DFT results

With r²SCAN, we obtain for rhombohedral Y6MoO12 in R-3 (+3% uniaxial strain along [11-20]) a c-axis length of 9.276 Å, a ρ_calc of 5.267 g/cc, an average nearest-neighbor distance ⟨dNN⟩ of 2.100 Å, a shortest O nearest-neighbour distance of 1.919 Å, a longest O bond length in the first coordination shell of 2.299 Å and a mean lateral strain ε_lat of -0.898 %.

Calculations on NbIr in P4/mmm (-0.5% uniaxial strain along [100]) with r²SCAN yield a c-axis length of 3.877 Å, a ρ_calc of 14.98 g/cc, an average nearest-neighbor distance ⟨dNN⟩ of 2.799 Å, a shortest Ir nearest-neighbour distance of 2.799 Å, a longest Ir bond length in the first coordination shell of 2.864 Å and a mean lateral strain ε_lat of 0.130 %. Experiment gives unstrained NbIr (L1_0, P4/mmm) a density of 15.2 g/cm³. Experiment gives unstrained NbIr (P4/mmm) a = 2.848, c = 3.859 Å (diffraction).

With GGA-PBEsol, we obtain for tetragonal CuInGeO4 in I-4 (remark: doubtful) a c-axis length of 7.723 Å.

Calculations on rhombohedral RbReCl6 in R-3 (-0.5% biaxial strain in the (10-10) plane) with r²SCAN yield a c-axis length of 8.545 Å, a ρ_calc of 3.732 g/cc, an average nearest-neighbor distance ⟨dNN⟩ of 2.464 Å, a shortest Rb nearest-neighbour distance of 3.481 Å, a longest Rb bond length in the first coordination shell of 3.661 Å and a perpendicular strain ε⊥ along the (10-10) normal of 0.478 %.

With GGA-PBEsol, we obtain for tetragonal BaMn2Sb2 in I4/mmm (+3% uniaxial strain along [100]) (remark: not the ground state) a c-axis length of 12.29 Å, a ρ_calc of 6.543 g/cc, an average nearest-neighbor distance ⟨dNN⟩ of 2.836 Å, a shortest Sb nearest-neighbour distance of 2.646 Å, a longest Sb bond length in the first coordination shell of 2.659 Å and a mean lateral strain ε_lat of -1.056 %. Measurements on unstrained BaMn2Sb2 (tetragonal ThCr2Si2-type, I4/mmm) find c = 14.28 Å (single crystal, 6 K, single-crystal neutron diffraction).

Calculations on tetragonal MgWRh2 in P4/mmm (+3% biaxial strain in the (100) plane) with r²SCAN yield a c-axis length of 7.363 Å, a ρ_calc of 11.17 g/cc, an average nearest-neighbor distance ⟨dNN⟩ of 2.725 Å, a shortest W nearest-neighbour distance of 2.697 Å, a longest W bond length in the first coordination shell of 2.960 Å and a perpendicular strain ε⊥ along the (100) normal of -1.769 %.

With r²SCAN, we obtain for hexagonal MgMoN2 in P63/mmc (+4.5% biaxial strain in the (10-10) plane) a c-axis length of 11.00 Å, a ρ_calc of 5.950 g/cc, an average nearest-neighbor distance ⟨dNN⟩ of 2.125 Å, a shortest Mg nearest-neighbour distance of 2.182 Å, a longest Mg bond length in the first coordination shell of 2.250 Å and a perpendicular strain ε⊥ along the (10-10) normal of -1.785 %. As measured, unstrained MgMoN2 (P63/mmc) has c = 10.472 Å (powder XRD).

Calculations on tetragonal NaMnSb in P4/nmm (-0.5% uniaxial strain along [100]) with HSE yield a c-axis length of 7.217 Å, a ρ_calc of 4.077 g/cc, an average nearest-neighbor distance ⟨dNN⟩ of 2.934 Å, a shortest Mn nearest-neighbour distance of 2.828 Å, a longest Mn bond length in the first coordination shell of 2.834 Å and a mean lateral strain ε_lat of 0.090 %. Measurements on unstrained NaMnSb (Cu2Sb type, P4/nmm) find a = 4.478, c = 7.557 Å and a density of 4.39 g/cm³ (measured density).

With r²SCAN, we obtain for ScRhPt2 in P4/mmm (-2% uniaxial strain along [100]) a c-axis length of 4.025 Å, a ρ_calc of 14.60 g/cc, an average nearest-neighbor distance ⟨dNN⟩ of 2.758 Å, a shortest Pt nearest-neighbour distance of 2.758 Å, a longest Pt bond length in the first coordination shell of 2.821 Å and a mean lateral strain ε_lat of 0.714 %.

Calculations on rhombohedral Au2SnSb in R-3m (+1.5% biaxial strain in the (11-20) plane) with r²SCAN yield a c-axis length of 19.49 Å, a ρ_calc of 11.29 g/cc, an average nearest-neighbor distance ⟨dNN⟩ of 2.840 Å, a shortest Sb nearest-neighbour distance of 2.843 Å, a longest Sb bond length in the first coordination shell of 2.885 Å and a perpendicular strain ε⊥ along the (11-20) normal of -1.924 %.

Calculations on orthorhombic TlHBr in Immm with GGA-PBEsol (remark: doubtful) yield a c-axis length of 16.75 Å.

With r²SCAN, we obtain for Co3Si in P63/mmc (+3% biaxial strain in the (10-10) plane) a c-axis length of 4.026 Å, a ρ_calc of 8.076 g/cc, an average nearest-neighbor distance ⟨dNN⟩ of 2.421 Å, a shortest Co nearest-neighbour distance of 2.420 Å, a longest Co bond length in the first coordination shell of 2.520 Å and a perpendicular strain ε⊥ along the (10-10) normal of -1.969 %. In the lab, unstrained Co3Si (P63/mmc) shows a = 4.98, c = 4.07 Å (powder).